First-principles data

- MoIr3Al2 in P4/mmm: r²SCAN mean atomic volume 14 Å³/atom
- YbCoO3 in Pnma: MACE-MPA-0+D3(BJ) (machine-learned potential) mean atomic volume 10 Å³/atom [lab value: volume = 10.06 Å³/atom (diffraction)]
- Hf3Ti3GeSi2 in P-62m: PET-MAD-S 1.6 (machine-learned potential) mean atomic volume 17 Å³/atom
- AgCu9 in Cmmm: r²SCAN mean atomic volume 12 Å³/atom
- PbCdSn2Se4 in C2/m: PET-MAD-S 1.6 (machine-learned potential) mean atomic volume 27 Å³/atom
- La5NiTe2 in Pbam: r²SCAN mean atomic volume 31 Å³/atom
- GdAu2Si2 in I4/mmm: PET-OMat-S (machine-learned potential) mean atomic volume 19 Å³/atom [lab value: volume = 18.30 Å³/atom (diffraction)]
- Li3Hg2In3S8 in P-4: HISS mean atomic volume 23 Å³/atom
- Ta3Ir5 in Pbam: SevenNet-0 (machine-learned potential) mean atomic volume 16 Å³/atom
- LaPt4Ga6 in P-6m2: SevenNet-0 (machine-learned potential) mean atomic volume 18 Å³/atom
- MgAgCl3 in R-3: HSE06 mean atomic volume 23 Å³/atom
- VPt3 in Pm-3m: GGA-PBEsol mean atomic volume 14 Å³/atom [lab value: volume = 14.49 Å³/atom (diffraction)]